DFT results

HSE06 hybrid DFT predicts that AlB2 (P6/mmm) (+1.2% shear strain between [11-20] and [1-100]) has a theoretical electronic band gap of 0.0 eV. DFT (PBEsol) gives orthorhombic Sr2Ca2SiGe (No. 74) ((001) plane strained biaxially by -1.5%) a theoretical electronic band gap of 0.2 eV. HSE12s predicts that Ag8Al3Ga3 (Pm) (Pm order with 67% unlike pairs) has a theoretical electronic band gap of 0.0 eV. HSE06 hybrid DFT gives NaGaCl3Br (Cm) (-3.6% uniaxial strain along [010], other dimensions held) a theoretical electronic band gap of 5.3 eV. vdW-DF3-opt2 gives B1 CdTe ((111) plane strained biaxially by -1.5%) a density of states within about 0.2 eV of the Fermi energy of 0.482 states/eV per atom, an average Fermi velocity of 5.641 10⁵ m/s, an E_strain of 2.950 meV/atom and an average in-plane stress (tensile positive) of -1.063 GPa. DFT (PBEsol) gives rhombohedral SnGeSc4S8 (No. 160) (cell parameters taken from SnGeSc4Se8) a theoretical Eg (direct) of 1.334 eV. DFT (PBEsol) gives rhombohedral InAlO3 (No. 161) ((0001) plane strained biaxially by -1.5%) a theoretical Eg (direct) of 2.546 eV. r2SCAN meta-GGA predicts that GeHgS2 (P3m1) has a cell volume per atom of 24 Å³ per atom. rVV10 gives triclinic C22H32Te4 (No. 2) (remark: without LO-TO splitting) a maximum zone-center phonon frequency (no LO-TO splitting) of 3024 1/cm. r2SCAN meta-GGA gives trigonal Sc2GaF9 (No. 164) (uniaxially strained by -3.6% along [0001], zero transverse strain) (remark: doubtful: two programs disagree under PBEsol) an E_strain of 10.13 meV/atom. DFT (PBEsol) gives tetragonal K2BaPtO4 (No. 119) a cell volume per atom of 17 Å³ per atom. DFT (PBEsol) gives cubic Ag3Zn (No. 221) a density of states within about 0.2 eV of the Fermi energy of 0.266 states/eV per atom and an average Fermi velocity of 11.79 10⁵ m/s. HSE06 hybrid DFT predicts that rhombohedral MnInF6 (No. 166) has a magnetic moment of 0.3 Bohr magnetons per atom. Experiment gives Nb3Au (Pm-3n) a volume of 17.66 Å³/atom (diffraction). PET-OMat-S (machine-learned potential) gives Nb3Au (P4/nmm) a cell volume per atom of 18 Å³ per atom. PET-MAD-S 1.6 (machine-learned potential) gives trigonal Cd3Zn3S2Se4 (No. 156) a formation energy of -0.8 eV per atom. DFT (PBEsol) gives cubic CsPbCl3 (Pm-3m) (-3% biaxial strain in the (001) plane, other dimensions held) (remark: without LO-TO splitting) a maximum zone-center phonon frequency (no LO-TO splitting) of 194 1/cm.